Simulation summary

| compound | symmetry | system | experiment | theory | remark | result |
|---|---|---|---|---|---|---|
| HfWS₄ | C2/m | lattice fixed to that of HfTiS₄ | - | DFT (LDA) | - | density of states within about 0.2 eV of the Fermi level 0.556 states/eV per atom |
| C₁₄H₁₄N₄O₄ | P-1 | (100) in-plane biaxial strain of +1.5% | - | DD-PBE0 | - | computed smallest direct gap 4.938 eV |
| HoPo | I4/mmm | +3% biaxial strain in the (001) plane | - | DFT (LDA) | - | net moment 0.00 μB per atom |
| NiAs-type NbS | P63/mmc | -1.5% uniaxial strain along [11-20] | - | optB88-vdW | - | density of states within about 0.2 eV of the Fermi level 0.701 states/eV per atom; mean Fermi velocity 4.994 10⁵ m/s; energy relative to the unstrained cell 1.755 meV/atom; uniaxial stress, positive in tension -2.556 GPa |
| RbAuF₆ | R-3m | - | - | MGGAC | - | hole mass (harmonic mean over directions) 4.335 m_e |
| mercurous fluoride | I4/mmm | - | - | evGW@r2SCAN | - | computed smallest direct gap 4.825 eV |
| RbBrF₂ | R-3m | - | - | DFT (r2SCAN) | - | computed smallest direct gap 3.469 eV |
| NiTaF₆ | P4/mmm | ordered, space group P4/mmm, 33% unlike pairs | - | DFT (r2SCAN) | doubtful: the reference from which the result counts may be unsound | energy relative to the Fm-3m order 216.0 meV/atom |
| Ni6CuAgGa4 | I4/mmm | +2% biaxial strain in the (100) plane | - | hybrid DFT (HSE06) | - | computed band gap 0.00 eV |
| Mg2SnSiN4 | I-4 | -2% uniaxial strain along [001] | - | HSE06@PBE | - | computed smallest direct gap 3.733 eV |
| Na₃Ag₃As₂ | R-3m | [1-100] axis strained uniaxially by +3.6% | - | B1WC | - | computed band gap 1.04 eV |
| Pt3Ni2 | P-1 | spins alternating (100) planes | - | DFT (r2SCAN) | - | density 17.05 g/cm³; mean distance to the nearest neighbour 2.577 Å |
| ordered GaSe₀.₇₅S₀.₂₅ | P6₃mc | [1-100] axis strained uniaxially by +1.2% | - | rev-vdW-DF2 | - | computed band gap 0.72 eV |
| Ba2MgS2Br2 | I4/mmm | +2.4% biaxial strain in the (001) plane | - | hybrid DFT (HSE06) | - | lattice constant a 5.081 Å; lattice constant c 16.41 Å; density 4.098 g/cm³; mean distance to the nearest neighbour 2.844 Å; shortest distance from Mg to its first shell of neighbours 2.541 Å; longest distance from Mg to its first shell of neighbours 2.541 Å |
| Ga2AlAs2Bi | P3m1 | - | - | PET-OMAD-S (machine-learned potential) | - | volume 25.5 Å³ per atom |
| BaSrCa₄P₂Bi₂ | P4mm | ordered, space group P4mm, 0% unlike pairs | - | DFT (r2SCAN) | - | energy relative to the I4mm order -2.756 meV/atom |
| Zr₂Nb₂AlGa | P4/nmm | - | - | DFT-PBEsol | - | density of states within about 0.4 eV of the Fermi level 0.844 states/eV per atom |
| C6H4BrNO3 | P21/c | at 2 GPa | C6H4BrNO3 (P21/c) at ambient pressure: volume 12.58 Å³/atom (293 K, diffraction) | r2SCAN+D3(BJ) | - | volume 10.5 Å³ per atom |
| CoAgNi₄Al₈ | P2/m | - | - | DFT (r2SCAN) | - | density of states within about 0.4 eV of the Fermi level 0.323 states/eV per atom |
| K₂MgCoH₆ | P-3m1 | - | - | LDA (VWN) | - | density of states within about 0.2 eV of the Fermi level 0.295 states/eV per atom |
| Ta2WSiC4 | P3m1 | +2.25% biaxial strain in the (0001) plane, other dimensions held | - | DFT (r2SCAN) | - | density of states within about 0.2 eV of the Fermi level 0.485 states/eV per atom; energy relative to the unstrained cell 18.60 meV/atom; mean in-plane stress, positive in tension 9.778 GPa |
| VMoWReSe8 | Pmm2 | - | - | DFT (LDA) | - | volume 18.7 Å³ per atom |
| Cd₃GeS₃Te | Amm2 | (001) in-plane biaxial strain of -3% | - | hybrid DFT (HSE06) | - | computed band gap 1.52 eV |
| BeMg₄Te₅ | I-4 | - | - | DFT-PBEsol | - | density 4.012 g/cm³; mean distance to the nearest neighbour 2.615 Å; lattice constant a 9.892 Å; lattice constant c 6.296 Å; mean distance from the Mg site to its 4 nearest neighbours 2.788 Å |